Computed values

With MACE-MPA-0+D3(BJ) (machine-learned potential), we obtain for Cd5HgSe4Te2 (space group P3m1) (+3% uniaxial strain along [11-20]) a lowest optical phonon frequency at Γ (imaginary shown as negative) of 15.77 cm^-1.
With BEEF-vdW, we obtain for Hf3NbC2N2 (space group #25) an enthalpy of formation of -1.28 eV per atom.
Calculations on SrGaB2S6 (space group #148) with rVV10 yield a calculated bandgap energy of 0.00 eV.
Calculations on InGaAl2Sb2As2 (space group Cm) (+3.6% uniaxial strain along [010], other dimensions held) with PET-MAD-S 1.6 (machine-learned potential) yield a total energy per atom referenced to zero strain of 10.06 meV atom⁻¹ and a uniaxial normal stress (compression negative) of 3.244 GPa.
When MnTe (F-43m) is measured, the highest zone-centre phonon is 190 cm⁻¹ (film, 17 K, Raman scattering). Calculations on MnTe (space group F-43m) with DFT-PBEsol (remark: not the ground state; without LO-TO splitting) yield a maximum zone-center phonon frequency (no LO-TO splitting) of 189 cm^-1.
With r2SCAN+SOC, we obtain for K3InBr4 (space group #139) (+1.2% (001) biaxial strain) a total energy per atom referenced to zero strain of 1.322 meV atom⁻¹ and a mean biaxial stress (tension positive) of 0.472 GPa.
Calculations on Zn2AlBiO6 (space group #146) with DFT-HSE06 yield a calculated bandgap energy of 2.49 eV.
With r2SCAN+rVV10, we obtain for Sc2GeSb2Te7 (space group #164) a lowest optical phonon frequency at Γ (imaginary shown as negative) of 14.08 cm^-1.
Calculations on A15 Mo3Sn (space group Pm-3n) (-1.6% biaxial strain in the (110) plane) with DFT-HSE06 yield a D(E) averaged from about 0.2 eV below to about 0.2 eV above EF of 0.465 states/eV per atom, a total energy per atom referenced to zero strain of 11.09 meV atom⁻¹ and a mean biaxial stress (tension positive) of -6.900 GPa.
With TM, we obtain for GeSi5C5Sn (space group #156) (-0.8% (0001) biaxial strain) (remark: doubtful: the cell may not be fully relaxed) a D(E) averaged from about 0.4 eV below to about 0.4 eV above EF of 0.137 states/eV per atom, a total energy per atom referenced to zero strain of 3.107 meV atom⁻¹ and a mean biaxial stress (tension positive) of -2.740 GPa.
Calculations on CsKS (space group #131) with r2SCAN+rVV10 (remark: doubtful: it includes the strain energy of another functional's geometry) yield an enthalpy of formation of -1.24 eV per atom.
Calculations on HfSnO4 (space group #15) (+1.5% (100) biaxial strain) with r2SCAN+SOC yield a V/N of 11.6 A^3/atom.